DFT results

PBE+D3(BJ) predicts that fluorine incorporated on the oxygen sublattice in disilicon dinitride oxide (Cmc2_1) (substitution level 1/6) has a total spin magnetic moment of the cell of 0.999 μ_B and a maximum local spin moment of 0.149 μ_B.

GGA-PBEsol predicts that LaNi2Ge2 (lanthanum nickel germanide) (Fmmm) has a cell parameter a of 5.860 Å, a cell length b of 5.890 Å, a length of lattice vector c of 9.782 Å, a mass density of 7.899 g cm⁻³, an average nearest-neighbor distance ⟨dNN⟩ of 2.533 Å and a mean Ge–neighbor distance (5 nearest neighbors) of 2.418 Å.

HSE gives Cs4HFI2 (Cmmm) a theoretical bandgap of 3.9 eV.

As measured, InN (P63mc) has a density of 6.88 g/cm³. GGA-PBE predicts that rock-salt InN (Fm-3m) has a cell parameter a of 4.707 Å, a mass density of 8.206 g cm⁻³, an average nearest-neighbor distance ⟨dNN⟩ of 2.353 Å and a mean In–neighbor distance (6 nearest neighbors) of 2.353 Å.

GGA-PBE gives cobalt incorporated on the iron sublattice in beta-iron monoboride (x_Co = 25%) a density of states within about 0.4 eV of the Fermi energy of 0.731 states/eV per atom, a spin polarization ratio near the Fermi energy of -57.20 %, a total spin magnetic moment of the cell of 3.426 μ_B and a maximum local spin moment of 1.250 μ_B.

GGA-PBEsol gives Ta4Nb2C3 (Cm) a volume of 14 Å³/atom.

In the lab, ZnO (P63mc) shows an electron affinity of 4.42 eV (photoemission ionisation energy minus band gap). GGA-PBEsol gives a (110)-oriented surface of B3 zinc monoxide (d_slab = 8.1 Å) a conduction band minimum below the vacuum level of 4.8 eV.

optB88-vdW predicts that a (110)-oriented surface of bcc elemental iron (Im-3m) (d_slab = 22.0 Å) has a density of states within about 0.2 eV of the Fermi energy of 1.029 states/eV per atom, a spin polarization ratio near the Fermi energy of 25.51 % and a maximum local spin moment of 2.618 μ_B.

GGA-PBEsol gives a neutral C vacancy in SiC (P63/mmc) (36-atom cell) (remark: doubtful) a density of states within about 0.4 eV of the Fermi energy of 0.084 states/eV per atom.

GFN1-xTB (tight binding) predicts that Sn2GeSi (P3m1) has a K0 of 56 GPa.

When the (110) surface of GaP (F-43m) is measured, the surface energy is 1.9 J/m² (zinc-blende, (110) face). RPBE predicts that a (110)-oriented surface of zinc-blende gallium monophosphide (d_slab = 7.7 Å) (remark: doubtful: it includes the strain energy of another functional's geometry) has a surface formation energy of 0.6 J/m^2.

Experimentally, Sb2Se3 (Pnma) has a band gap of 1.2 eV (300 K). HSEsol gives diantimony triselenide (Pnma) (remark: doubtful: the k-points may have missed a band edge, or a crossing of bands) a theoretical bandgap of 1.2 eV.

GGA-PBEsol gives a (0001)-oriented surface of SiSn (R-3m) (13.7 Å layer with hydrogen surface passivation) an E_vac − E_VBM of 4.5 eV.

GGA-PBEsol gives a neutral missing selenium atom in stannite copper cadmium tin selenide (I-42m) (32-atom supercell) an average nearest-neighbor outward relaxation at the defect site of 0.427 Å and a maximum host-atom displacement Δr_max of 1.062 Å.

GGA-PBEsol predicts that Al4PAs3 (Pmm2) has a polycrystalline shear modulus in the Voigt-Reuss-Hill approximation of 41.48 GPa, a Young's modulus (Voigt–Reuss–Hill average) of 105.2 GPa, a max. Γ phonon freq. (computed cell) of 418.4 1/cm, a Hill-averaged Poisson ratio of 0.268, a Vickers hardness (empirical model) of 6.263 GPa and a polycrystalline longitudinal elastic wave velocity vl of 6.245 km/s.

As measured, V2O3 (R-3c) has a work function of 4.9 eV (photoemission spectroscopy). GGA-PBEsol gives the (0001) surface of corundum V2O3 (R-3c) (4.7 Å film) a work function of 3.2 eV.

PET-MAD-S 1.6 (machine-learned potential) gives KRbAgAlF6 (F-43m) a K0 of 57 GPa.

In experiments on WS2 (P63/mmc), the volume is 17.68 Å³/atom (diffraction). LDA predicts that tungsten(IV) sulfide (P6_3/mmc) has a volume of 17 Å³/atom.

revTPSS gives neutral lithium in an interstitial position in magnesium silicon arsenide (R-3m) (52-atom supercell) a density of states within about 0.4 eV of the Fermi energy of 0.357 states/eV per atom.

LDA predicts that a neutral missing cadmium atom (next to 4 S) in Cd4S3Se (Pmm2) (32-atom supercell) (remark: doubtful: the moment doesn't fit the electron count, so bands are partly filled on this k-mesh) has a total spin magnetic moment of the cell of 0.866 μ_B and a maximum local spin moment of 0.171 μ_B.

r²SCAN predicts that a (111)-oriented surface of L12 FeNi3 (Pm-3m) (d_slab = 6.0 Å) (remark: doubtful) has a Fermi-level density of states of 0.497 states/eV per atom and a spin polarization ratio near the Fermi energy of -64.00 %.

GGA-PBEsol gives quaternary Heusler VFeCoAl a cell parameter a of 5.678 Å, a mass density of 6.993 g cm⁻³, an average nearest-neighbor distance ⟨dNN⟩ of 2.459 Å and a minimum interatomic distance of 2.459 Å.

PW91 gives a (11-20)-oriented surface of alpha-NaFeO2-type SrHfN2 (d_slab = 8.2 Å) a theoretical min. direct gap of 0.447 eV.

GW (G0W0 from PBE) predicts that HfZr3O8 (C2/m) has a theoretical bandgap of 5.2 eV.